DFT results

compound & symmetry & case & experiment & functional & remark & result \\
\hline
Cu$_3$Sn & P6$_3$/mmc & +1% biaxial strain parallel to (0001) & - & HSE & - & density of states within about 0.2 eV of the Fermi level 0.207 states/eV per atom; energy relative to the unstrained cell 1.697 meV/atom; mean in-plane stress, positive in tension 1.854 GPa \\
Fe$_2$MoNSc & P4/mmm & - & - & SevenNet-l3i5 (machine-learned potential) & not the ground state & volume 12 Å³ per atom \\
Al$_3$CuFeRu & I4/mmm & - & - & r²SCAN & - & formation energy -0.4 eV per atom \\
CoNbPtSi$_2$ & I$\bar{4}$m2 & - & - & HSE & doubtful: the cells may be in different spin or electronic states, so their differences needn't come from the stated change & formation energy -0.5 eV per atom \\
Cu$_5$Ni & P4/mmm & - & - & SevenNet-0 (machine-learned potential) & - & volume 12 Å³ per atom \\
AlCuRu & I4mm & - & - & GGA-PBEsol & - & lowest optical phonon at the zone centre (negative if imaginary) 189.2 cm⁻¹ \\
Al$_3$Hf$_2$MnTi & P6mm & +2% strain along the [11$\bar{2}$0] axis, no transverse cell relaxation & - & GGA-PBEsol & - & calculated band gap 0.0 eV \\
Al$_7$Ir & Cmmm & - & - & PET-MAD-S 1.6 (machine-learned potential) & - & formation energy -0.3 eV per atom \\
AgInSe$_4$Si & I$\bar{4}$ & - & - & HSE & - & mean electron effective mass 0.20 electron masses \\
BiInSb$_2$Te$_6$ & Imm2 & - & - & WC & - & calculated band gap 0.0 eV \\
Pb3SnSe3S & Cm & - & - & GGA-PBEsol & - & formation energy -0.5 eV per atom \\
La6Al2O & Fm-3m & - & - & r²SCAN & - & formation energy -0.8 eV per atom \\
S$_2$Sc$_3$Se$_2$ & C2/m & +3% biaxial strain parallel to (001) & - & r²SCAN & - & lattice constant a 12.71 Å; lattice constant b 3.834 Å; lattice constant c 6.482 Å; density 3.801 g/cm³; mean distance to the nearest neighbour 2.641 Å; shortest distance from S to its first shell of neighbours 2.620 Å \\
Au3In & Pmmn & - & volume 17.98 Å³/atom (diffraction) & PET-OMAD-S (machine-learned potential) & - & volume 18 Å³ per atom \\
HfInPt$_2$ & P4/mmm & - & - & r²SCAN & - & density of states within about 0.2 eV of the Fermi level 0.437 states/eV per atom; mean Fermi velocity 5.856 10⁵ m/s; Drude plasma energy (mean over directions) 5.001 eV; Drude plasma energy (in the basal plane) 5.157 eV; Drude plasma energy (along c) 4.673 eV; resistivity times mean free path, ρλ (mean over directions) 13.04 10⁻¹⁶ Ω m² \\
BaTeO3 & P21/m & - & smallest direct gap 3.8 eV (powder, diffuse reflectance) & PBEsol+D3(BJ) & - & calculated smallest direct gap 2.425 eV \\
InSbSe$_3$ & Cmc2$_1$ & +3% strain along the [100] axis, no transverse cell relaxation & unstrained InSbSe3 (Pnma): band gap 0.92 eV (optical measurement) & GW (G0W0 from HSE06) & - & calculated smallest direct gap 1.446 eV \\
CaMgGe & P63/mmc & on the lattice of CaZnGe & - & GGA-PBEsol & - & mean distance to the nearest neighbour 2.692 Å; mean distance from the Mg site to its 3 nearest neighbours 2.452 Å \\
CoTa$_2$ & I4/mcm & - & - & HSE & doubtful: the average over energy may be far from the value at the Fermi level itself, and can even change the other way & density of states within about 0.2 eV of the Fermi level 0.653 states/eV per atom \\
HfN$_4$VZr$_2$ & Pmmm & - & - & HSE & - & net magnetic moment 0.3 μB per atom \\
Sr2Ru4Ge2AsP & Amm2 & +1% biaxial strain in the (100) plane & - & HSEsol+SOC & - & density of states within about 0.2 eV of the Fermi level 0.319 states/eV per atom; energy relative to the unstrained cell 2.365 meV/atom; mean in-plane stress, positive in tension 2.058 GPa \\
I$_4$In$_2$Se & I4/mmm & - & - & r²SCAN & - & lowest optical phonon at the zone centre (negative if imaginary) 20.92 cm⁻¹ \\
hexagonal diamond Si & - & - & band gap 1.2 eV (4-layer polytype, optical transmission) & QSGW & - & calculated band gap 1.0 eV \\
Br$_6$CdCsSc & P312 & at the lattice parameters of CsScCdCl$_6$ & - & GW (G0W0 from r²SCAN) & - & calculated smallest direct gap 5.812 eV \\